Simulation summary

Formula & Space group & Case & measured & Method & Remark & Result \\
\hline
CdZnTe2 & P-4m2 & - & - & HSEsol & - & atomic volume 30.9 Å³ per atom \\
fluorite-type barium difluoride & - & - & formation enthalpy -1207.1 kJ/mol (298 K) & r2SCAN+rVV10 & - & ΔE_f -4.22 eV/atom \\
hexagonal BaIr₂Zn₃ & P6/mmm, no. 191 & - & - & r2SCAN & - & ΔE_f -0.22 eV/atom \\
tetragonal ordered MgTe₀.₂₅Se₀.₇₅ & I4̄2m, no. 121 & Zn_Mg center & - & the study of a defect (r2SCAN+rVV10, along one configuration coordinate) & - & full width at half maximum of the defect emission at 300 K 0.40 eV; HR factor of the defect 19.6 \\
monoclinic Li₈Cd₄InSn₂SbTe₁₆ & Pm, no. 6 & - & - & r2SCAN & - & magnetization M 0.00 μB/atom \\
NiAs-type magnesium selenide & - & - & MgSe (zincblende, F-43m): band gap 4.0 eV & HSE06 & - & theoretical electronic band gap 3.37 eV \\
Li3Ta2VO6 & Cmcm & - & - & r2SCAN & - & magnetization M 0.00 μB/atom \\
trigonal germanium oxide (GeO₂) & P3̄m1, no. 164 & - & GeO2 (rutile, P42/mnm): band gap 4.68 eV (10 K, optical absorption), band gap 4.68 eV & HSE06 & - & theoretical lowest direct bandgap 5.32 eV; theoretical band gap including spin-orbit coupling 5.20 eV \\
orthorhombic Y₂Te₃O₁₂ & Pbcn, no. 60 & - & - & HSE06 & - & theoretical lowest direct bandgap 5.04 eV; theoretical band gap including spin-orbit coupling 5.04 eV; theoretical density 3.52 g/cm3; E_hull (compound itself excluded from the hull) 90 meV/atom \\
monoclinic Ni₄Ir₂Pt₄Cu₁₈Ga₄C & P2/m, no. 10 & no spin & - & r2SCAN+rVV10 & - & atomic volume 12.1 Å³ per atom \\
Cs2Sr3Ti4O11F2 & Fmm2 & - & - & r2SCAN+rVV10 & - & ΔE_f -3.34 eV/atom \\
tetragonal CaY₄Bi₅ & I4/m, no. 87 & slab: large & - & RPBE & - & RPBE ΔE_ads(*H) 0.32 eV; ΔE_CO* (RPBE) -0.48 eV; RPBE ΔΔE_ads (H − CO) 0.80 eV \\
triclinic Na₂ZrGe₂O₇ & P1̄, no. 2 & - & - & HSE06 & - & theoretical electronic band gap 5.71 eV \\
orthorhombic LiSr₇Cu₁₆O₂₄ & Pmm2, no. 25 & - & - & r2SCAN+U & - & theoretical density 5.33 g/cm3; E_hull (compound itself excluded from the hull) 43 meV/atom; electronic density of states at the Fermi level N(E_F) 0.14 per eV per atom \\
monoclinic Ba₂AlSe₃ & C2/m, no. 12 & - & - & r2SCAN+rVV10 & - & ΔE_f -1.82 eV/atom \\
B3C26N3 & R3m & - & - & r2SCAN+D4 & - & theoretical density 2.27 g/cm3; E_hull (compound itself excluded from the hull) 113 meV/atom \\
monoclinic FePtP₆ & P2/c, no. 13 & Heᵢ center & - & r2SCAN & - & difference in total cell magnetic moment (with minus without one interstitial He atom) 0.00 μ_B \\
triclinic Cs₇SiAs₇S₁₅ & P1, no. 1 & - & - & r2SCAN+rVV10 & - & atomic volume 31.5 Å³ per atom \\
AgNiO2 & C2/m & - & - & r2SCAN & the magnetic order is undecided & magnetization M 0.09 μB/atom \\
ThCo & Cmcm & - & volume 21.16 Å³/atom (diffraction) & r2SCAN+rVV10 & - & atomic volume 20.1 Å³ per atom \\
trigonal Zr₉C₂N₄ & P3̄c1, no. 165 & - & - & r2SCAN & - & magnetization M 0.04 μB/atom \\
orthorhombic KTlTa₂Te₂O₁₂ & Imm2, no. 44 & - & - & HSE06 & - & magnetization M 0.00 μB/atom \\
NaCaPbBiMn6O16 & Pm & (100) surface & - & r2SCAN+U+rVV10 & - & surface formation energy 0.47 J/m² \\
rhombohedral Bi₂Ge₃Te₆ & R3̄m, no. 166 & - & - & r2SCAN+D4 & - & G 24 GPa; E-modulus 59 GPa \\
cubic TlCu₂PSe₃ & P2₁3, no. 198 & - & - & HSE06 & - & theoretical lowest direct bandgap 1.84 eV \\
triclinic Cu₂₁Mn₃Si₃O₁₂(PO₄)₅ & P1, no. 1 & - & - & r2SCAN & - & largest local moment 3.97 μ_B; saturation magnetic polarisation J_s 0.00 T; ferromagnetic stabilization energy relative to the lowest competing magnetic order -8 meV per magnetic atom \\
cubic Ag₆Al₈S₁₅ & F23, no. 196 & - & - & r2SCAN+rVV10 & - & theoretical density 3.25 g/cm3; E_hull (compound itself excluded from the hull) 156 meV/atom; cohesive energy 4.09 eV/atom \\
cubic Ru₂TiSi & Fm3̄m, no. 225 & - & - & r2SCAN+rVV10 & - & atomic volume 13.2 Å³ per atom \\
monoclinic Zr₃Ru₂OsB₃(201) surface & P2/m, no. 10 & - & - & r2SCAN & - & surface formation energy 2.94 J/m² \\
hexagonal MgWN₂ & P6₃mc, no. 186 & - & - & r2SCAN & - & ΔE_f -0.81 eV/atom \\
monoclinic CdGe₂O₅ & C2/c, no. 15 & - & - & r2SCAN & - & ΔE_f -1.70 eV/atom \\
Cs2UO4 & I4/mmm & - & - & HSE06 & - & theoretical electronic band gap 3.65 eV \\